| compound | space group | system | theory | remark | result | measured |
|---|---|---|---|---|---|---|
| MoReTe₄ | - | sheet | r2SCAN | - | density of states within about 0.2 eV of the Fermi level 0.328 states/eV per atom | - |
| NaAlMo₂O₈ (sodium aluminum molybdate) | P2, monoclinic | - | PBE | doubtful | mean electron mass 4.17 m_e | - |
| ordered ZnS₀.₅Se₀.₅ | P3m1, trigonal | ε_[11-20] = +0.75%, uniaxial | PBE | - | volume 22.0 Å³/atom | - |
| ordered Mg₀.₅Zn₀.₅O | R-3m, rhombohedral | (0001) in-plane biaxial strain of -1.5% | GW (G0W0 from PBE) | - | calculated smallest direct gap 5.433 eV | Mg0.5Zn0.5O (alloy, P63mc): band gap = 4.5 eV (film) |